Computed values

H4FeO2Br2 (space group #12); r2SCAN (remark: doubtful: the run may have ended in a false, metastable or unconverged electronic or spin state; without LO-TO splitting); highest zone-center phonon frequency 3615 cm-1
PdRuAs (space group #216); SOGGA (remark: without LO-TO splitting); highest zone-center phonon frequency 254 cm-1
Ga2In2As3Sb (space group #156), at 1.5 GPa; GAM (remark: without LO-TO splitting); highest zone-center phonon frequency 239 cm-1
PbZrCaO5 (space group #2), +1.2% uniaxial strain along [100]; PBEsol (remark: without LO-TO splitting); highest zone-center phonon frequency 683 cm-1
Zn3IrBa (space group #107); PBEsol (remark: without LO-TO splitting); highest zone-center phonon frequency 215 cm-1
In2CuPSe2 (space group #119); WC (remark: without LO-TO splitting); highest zone-center phonon frequency 310 cm-1
omega-titanium; LDA (remark: without LO-TO splitting); highest zone-center phonon frequency 220 cm-1
Co2CeP2 (space group #139); SevenNet-0 (machine-learned potential) (remark: without LO-TO splitting); highest zone-center phonon frequency 350 cm-1
AgHSe (space group #39), +3% biaxial strain in the (100) plane; PET-OMat-S+D3(BJ) (machine-learned potential) (remark: without LO-TO splitting); highest zone-center phonon frequency 2237 cm-1
CuIrBa2 (space group #160), +1.5% biaxial strain in the (0001) plane, other dimensions held; PBEsol (remark: without LO-TO splitting); highest zone-center phonon frequency 177 cm-1
TiNiCuAl (space group F-43m); MACE-MPA-0 (machine-learned potential) (remark: without LO-TO splitting); highest zone-center phonon frequency 283 cm-1
Ge5Si3 (space group #8); GFN1-xTB (tight binding) (remark: without LO-TO splitting); highest zone-center phonon frequency 327 cm-1
InCaBr3 (space group #63); PBEsol (remark: without LO-TO splitting); highest zone-center phonon frequency 210 cm-1
AlSb (space group F-43m), +2.4% biaxial strain in the (110) plane; r2SCAN (remark: without LO-TO splitting); highest zone-center phonon frequency 308 cm-1; vs measured: unstrained AlSb (F-43m): highest zone-centre phonon = 319 cm⁻¹ (infrared reststrahlen reflectivity)
ZnSrAsI (space group #166); rVV10 (remark: without LO-TO splitting); highest zone-center phonon frequency 189 cm-1
NaICl2 (space group #166); r2SCAN (remark: without LO-TO splitting); highest zone-center phonon frequency 254 cm-1